Simulation summary

fcc Cu by LDA → average DOS within approximately ±0.4 eV of the Fermi level 0.318 states/eV per atom
Al2TaRu3 (P4/mmm) by r²SCAN → heat of formation -0.7 eV atom⁻¹
Cr3 Sn1 (Pm$\bar{3}$n, no. 223) by LDA → average volume per atom 13 Å3/atom
Ru1 Se2 (Pnnm, no. 58), constrained to the FeSe$_{2}$ lattice by PBE0 → calculated minimum direct band gap 2.964 eV
B2 N1 P1 (P$\bar{4}$m2, no. 115) by PET-MAD-S 1.6 (machine-learned potential) (remark: without LO-TO splitting) → top zone-centre optical mode 932 cm⁻¹
C2 Si1 W1 (R3m, no. 160) by MACE-MPA-0 (machine-learned potential) (remark: without LO-TO splitting) → top zone-centre optical mode 699 cm⁻¹
C15 ZrV$_{2}$ by GGA-PBEsol → average DOS within approximately ±0.2 eV of the Fermi level 1.858 states/eV per atom, polycrystalline shear modulus in the Voigt-Reuss-Hill approximation 13.90 GPa, polycrystalline Young's modulus (Hill) 40.46 GPa, c$_{11}$ 176.0 GPa, c$_{12}$ 139.3 GPa, c$_{44}$ 11.53 GPa; vs expt.: Young's modulus 54.5 GPa (resonant ultrasound spectroscopy)
L12 TiPd3 (Pm-3m) by GGA-PBEsol → lattice parameter a 3.867 angstrom, mass density 10.54 g cm⁻³, mean nearest-neighbour (NN) spacing 2.735 angstrom, minimum first-shell distance around Ti 2.735 angstrom, maximum distance from Ti to its first-shell neighbors 2.735 angstrom; vs expt.: a = 3.82 Å (diffraction)